Computed values

Within GGA-PBEsol, Ag2AuSn (Pmm2) is found to have an enthalpy of formation of -0.08 eV atom⁻¹.
Ir2Ni6GeSi7 (No. 6) ((001) biaxial strain, ε = +0.5%) was studied in SevenNet-l3i5 (machine-learned potential), where its volume per atom equals 13.0 Å³/atom.
Within GGA-PBE, lithium bismuthide (No. 194) is found to have a calculated lowest direct band-gap energy E_dir of 0.827 eV.
intermetallic Co3Fe (No. 221) was studied in SevenNet-0 (machine-learned potential), where its G_Hill equals 47.16 GPa, its polycrystalline Young's modulus (Hill) equals 131.2 GPa, its single-crystal elastic constant C11 equals 223.1 GPa, its single-crystal elastic constant C12 equals 188.2 GPa, its single-crystal elastic constant C44 equals 89.27 GPa and its Poisson's ratio (Voigt–Reuss–Hill average) equals 0.391.
In experiments on SiC (R3m) at ambient pressure, the volume is 10.35 Å³/atom (diffraction). Within GGA-PBE, 4H-silicon carbide (at a pressure of 6 GPa) is found to have a volume per atom of 10.2 Å³/atom.
Measurements on unstrained Na2Cu4S3 (C2/m) find a volume of 16.50 Å³/atom (diffraction). Na2Cu4S3 (sodium copper sulfide) (No. 12) ((010) biaxial strain, ε = +1.2%) was studied in r²SCAN, where its volume per atom equals 16.6 Å³/atom.
Within GGA-PBE, YInN2 (yttrium indium nitride) (No. 8) (remark: doubtful) is found to have a hole effective mass (harmonic mean over directions) of 0.762 mₑ.
rock-salt ScSb (Fm-3m) was studied in LDA, where its density of states N(E) averaged over approximately EF ± 0.2 eV equals 0.188 states/eV per atom and its avg. Fermi velocity vF equals 6.904 10⁵ m/s.